Simulation summary

1. HfOs (Pm-3m): PBE lattice constant a 3.254 Å, mass density 17.76 g/cm^3, mean distance to the closest neighbouring atom 2.818 Å [measured: a = 3.239 Å (diffraction)]
2. HfPtS2Te2, nanosheet, -0.75% uniaxial strain along the shortest lattice vector: PBE lattice constant a 3.696 Å, unit-cell edge length b 6.278 Å, mean distance to the closest neighbouring atom 2.567 Å, vertical distance between the top and bottom atoms 3.794 Å, distance from hafnium to the closest atom in its first coordination shell 2.546 Å, largest Hf–ligand distance in the first coordination shell 2.546 Å
3. ordered Zn0.5Cd0.5Te (P-4m2): PBEsol lattice constant a 4.428 Å, lattice constant c 6.319 Å, mass density 5.804 g/cm^3, mean distance to the closest neighbouring atom 2.685 Å, shortest Cd nearest-neighbor distance 2.796 Å
4. NbP (I41md), +1.5% uniaxial strain along [001]: PBE lattice constant a 3.329 Å, lattice constant c 11.62 Å, mass density 6.390 g/cm^3, mean distance to the closest neighbouring atom 2.547 Å, distance from niobium to the closest atom in its first coordination shell 2.547 Å, largest Nb–ligand distance in the first coordination shell 2.551 Å [measured: unstrained NbP (I41md): a = 3.334, c = 11.373 Å (single crystal, single-crystal X-ray diffraction); unstrained NbP (tetragonal, I41md): density = 6.5 g/cm³ (298 K)]
5. alpha-AuO2F6: r²SCAN+D3(BJ) lattice constant a 4.722 Å, unit-cell edge length b 4.962 Å, lattice constant c 5.072 Å, mass density 5.055 g/cm^3, mean distance to the closest neighbouring atom 1.751 Å, distance from fluorine to the closest atom in its first coordination shell 1.917 Å [measured: a = 4.935, b = 4.98, c = 5.013 Å (single crystal, 151 K, single-crystal X-ray diffraction, on the paper's own axes)]
6. Sn2ZnO3, nanosheet: PBE lattice constant a 3.883 Å, unit-cell edge length b 11.45 Å, mean distance to the closest neighbouring atom 2.105 Å, vertical distance between the top and bottom atoms 3.020 Å, distance from zinc to the closest atom in its first coordination shell 1.959 Å, largest Zn–ligand distance in the first coordination shell 2.062 Å
7. ordered Sn0.125Si0.375Ge0.5 (P3m1): PBEsol lattice constant a 4.011 Å, lattice constant c 13.20 Å, mass density 4.456 g/cm^3, mean distance to the closest neighbouring atom 2.428 Å, distance from tin to the closest atom in its first coordination shell 2.519 Å, largest Sn–ligand distance in the first coordination shell 2.583 Å
8. epsilon-iron monosilicide (P2_13): PBEsol lattice constant a 4.423 Å, mass density 6.444 g/cm^3, mean distance to the closest neighbouring atom 2.269 Å, distance from iron to the closest atom in its first coordination shell 2.269 Å, largest Fe–ligand distance in the first coordination shell 2.713 Å [measured: a = 4.483 Å, density = 6.1 g/cm³ (300 K)]